DFT results

[SCAN] AgCO3 (R-3c, No. 167): D(E) averaged from about 0.2 eV below to about 0.2 eV above E_F = 0.497 states/eV per atom
[GFN1-xTB (tight binding)] Ti2SnPtS8 (P2/m, No. 10) (remark: doubtful: it relaxed to a cell whose proportions differ from the given one's by over 8%): D(E) averaged from about 0.4 eV below to about 0.4 eV above E_F = 0.585 states/eV per atom
[r²SCAN] TaP (P-6m2, No. 187): bulk modulus = 211 GPa; vs lab value: TaP (I41md): bulk modulus = 225 GPa (synchrotron XRD in a diamond anvil cell)
[r2SCAN+D3(BJ)] B4N2PAs (Pmm2): V/N = 12.9 Å^3/atom
[PBEsol+DMFT] MgCo2AsP (Cm, No. 8): maximum dynamically screened moment of a d shell in the paramagnetic state = 0.150 μ_B, largest instantaneous d-shell magnetic moment = 1.350 μ_B, quasi-particle mass in units of the bare band mass = 1.318
[r2SCAN+rVV10] Hf4TiSe8Te2 (P3m1, No. 156): unit-cell edge length a = 3.755 angstrom, c-axis lattice parameter = 31.52 angstrom, calculated density = 7.114 g/cm3, average nearest-neighbour interatomic distance = 2.674 angstrom
[GGA-PBEsol] CaCu5-type LaNi5, [0001], [11-20] shear strain component = +3.38%: D(E) averaged from about 0.2 eV below to about 0.2 eV above E_F = 1.063 states/eV per atom, spin polarisation in the vicinity of the Fermi level = -21.39 %, largest on-site spin moment = 0.306 μ_B, E(ε) − E(0) = 3.416 meV atom⁻¹, shear stress τ = 2.383 GPa
[mBEEF] C6Cl4S4 (P2_1/c, No. 14) (remark: doubtful: it includes the strain energy of another functional's geometry): E_form = 0.10 eV atom⁻¹
[LDA+U] RuCu2O2F4 (C2/m, No. 12): directionally averaged hole effective mass (harmonic mean) = 1.739 m_e
[r²SCAN] K2IrBr5 (P4/mmm): E_form = -1.22 eV atom⁻¹
[PET-OMAD-S+D3(BJ) (machine-learned potential)] InGa6P3As4 (R3m, No. 160), +3% (0001) biaxial strain: E(ε) − E(0) = 17.95 meV atom⁻¹, mean in-plane stress (negative in compression) = 4.271 GPa
[GGA-PBEsol] Ta2FeIr2NiZn2 (P-4m2): D(E) averaged from about 0.2 eV below to about 0.2 eV above E_F = 0.462 states/eV per atom
[r²SCAN] CrMn2AlB4 (Pmmm): D(E) averaged from about 0.2 eV below to about 0.2 eV above E_F = 0.478 states/eV per atom, VRH shear modulus G = 195.8 GPa, E_Hill = 473.0 GPa, ν (Hill average) = 0.208, longitudinal wave speed c_L in a polycrystal = 9.558 km s⁻¹, transverse sound velocity v_t of the polycrystalline aggregate = 5.803 km s⁻¹
[BEEF-vdW] TiV2SnS8 (P2/m) (remark: doubtful: it relaxed to a cell whose proportions differ from the given one's by over 8%): E_form = -0.81 eV atom⁻¹
[AM05] In (I4/mmm, No. 139), +1% axial strain in the [001] direction: D(E) averaged from about 0.2 eV below to about 0.2 eV above E_F = 0.420 states/eV per atom, average electron speed at the Fermi level = 15.56 10⁵ m/s
[sX-LDA] MgIn2Te4 (Ama2, No. 40): theoretical band-gap energy = 0.91 eV
[r²SCAN] C4H4As8 (P2_1/c, No. 14), external pressure of 4 GPa: unit-cell edge length a = 9.905 angstrom, length of lattice vector b = 5.914 angstrom, c-axis lattice parameter = 11.70 angstrom, calculated density = 4.384 g/cm3, average nearest-neighbour interatomic distance = 1.625 angstrom, smallest first-neighbour distance of hydrogen = 1.086 angstrom
[PET-MAD-S 1.6+D3(BJ) (machine-learned potential)] MgHg2Te3 (Cmc2_1, No. 36): V/N = 34.3 Å^3/atom
[GGA-PBEsol] TaMo2W3Al2 (C2, No. 5), -1% (001) biaxial strain: D(E) averaged from about 0.2 eV below to about 0.2 eV above E_F = 0.294 states/eV per atom, E(ε) − E(0) = 5.510 meV atom⁻¹, mean in-plane stress (negative in compression) = -5.661 GPa
[LDA] CrGaBr2F (P4/mmm, No. 123), ferromagnetic: theoretical band-gap energy = 0.00 eV
[vdW-DF3-opt1] ZrSnPt3Se10 (P3m1, No. 156), +0.8% (0001) biaxial strain: D(E) averaged from about 0.4 eV below to about 0.4 eV above E_F = 0.212 states/eV per atom
[PBEsol+DMFT] MnCo2Si (Fm-3m), on the lattice of MnRh2Si: theoretical band-gap energy = 0.00 eV; vs lab value: unstrained MnCo2Si (full-Heusler, Fm-3m): band gap = 0 eV (metallic, no gap)
[HISS] WNi4 (I4/m): theoretical band-gap energy = 0.00 eV
[r2SCAN+SOC] NaFeH3 (P6_3/mmc, No. 194), up-up-down-down antiferromagnetic order: magnetic moment per atom = 0.00 μB per atom
[N12] Sn2SiGeO8 (Pmma, No. 51): directionally averaged hole effective mass (harmonic mean) = 1.564 m_e
[rVV10] TaMnPt6 (P4/mmm, No. 123): E_form = -0.53 eV atom⁻¹
[GGA-PBEsol] CaNa2Se2 (P-3m1), on the lattice of CaAg2Se2: m_e* = 0.22 m_e
[HSE06] B2 CoGa, uniaxial [001] strain of +3.6%, laterally clamped: D(E) averaged from about 0.2 eV below to about 0.2 eV above E_F = 0.333 states/eV per atom, average electron speed at the Fermi level = 3.204 10⁵ m/s
[GGA-PBEsol] FeCo8 (I4/mmm, No. 139), +0.8% axial strain in the [100] direction: magnetic moment per atom = 1.71 μB per atom
[HSE12] 1T-HfS2: m_e* = 0.59 m_e
[r²SCAN] NbVN2 (Pmm2), +1.5% uniaxial strain along [010]: unit-cell edge length a = 2.765 angstrom, length of lattice vector b = 2.903 angstrom, c-axis lattice parameter = 4.901 angstrom, calculated density = 7.254 g/cm3, average nearest-neighbour interatomic distance = 2.132 angstrom, smallest first-neighbour distance of nitrogen = 2.105 angstrom
[GGA-PBEsol] Rh5Pt (P-62m), on the lattice of Pd5Pt: theoretical band-gap energy = 0.00 eV